Computed values

Q: What does DFT-PBE give for Zr2HfCN2 (C2/m, #12) (-0.5% biaxial strain in the (001) plane)?
A: The density of states within about 0.4 eV of the Fermi energy is 0.270 states/eV per atom.

Q: What does PET-OMat-S (machine-learned potential) give for TaSiC2 (P63mc)?
A: The C44 is 44.15 GPa.

Q: What does PBE+D3(BJ)+SOC give for RbGaCuN2 (P-4m2) (+1% uniaxial strain along [001])?
A: The calculated E_gap is 0.00 eV.

Q: What does DFT-PBE give for PbBPF10 (P-62m) (on the lattice of BaBPF10)?
A: The average nearest-neighbor distance is 1.634 Å and the ⟨d⟩ from the Pb site to its 9 NNs is 2.753 Å.

Task: estimate the DFT-PBEsol result for α-quartz SiO2 (P3221) (+1% uniaxial strain along [0001]).
Answer: lattice parameter a 4.953 Å, lattice parameter c 5.507 Å, density ρ 2.558 g/cm^3, average nearest-neighbor distance 1.621 Å, min. O–1NN distance 1.621 Å and maximum distance from O to its first-shell neighbors 1.625 Å
In experiments on unstrained SiO2 (P3121), a = 4.914, c = 5.406 Å (diffraction). In experiments on unstrained SiO2 (α-quartz (low quartz), P3121), the density is 2.65 g/cm³.

Task: estimate the DFT (LDA) result for CdSiAs2 (P3m1, #156) (at 2 GPa).
Answer: average volume per atom 23.0 Å³ per atom

Task: estimate the DFT (LDA) result for Ta2TiGe2Si4 (C2, #5).
Answer: density of states within about 0.2 eV of the Fermi energy 0.258 states/eV per atom

Task: estimate the DFT-r2SCAN result for VCuCsN2 (P-4m2, #115) (on the lattice of RbCuVN2).
Answer: net spin moment 0.20 μB/atom

Task: estimate the MACE-MPA-0 (machine-learned potential) result for Ge-III.
Answer: average volume per atom 22.0 Å³ per atom
In the lab, it shows a volume of 20.45 Å³/atom (diffraction).

Q: What does MACE-MPA-0 (machine-learned potential) give for CeTh2O6 (Immm, #71)?
A: The average volume per atom is 14.4 Å³ per atom.

Task: estimate the MACE-MPA-0 (machine-learned potential) result for NiCoPt2 (Cmmm) (+2% biaxial strain in the (010) plane, other dimensions held).
Answer: strain energy 16.18 meV per atom and average in-plane stress (tensile positive) 9.069 GPa

Q: What does TPSS give for rutile HfO2 (+1.2% biaxial strain in the (001) plane)?
A: The calculated lowest direct bandgap is 3.945 eV.
In experiments on unstrained HfO2 (monoclinic, P21/c), the smallest direct gap is 5.61 eV (powder, 300 K, diffuse reflectance).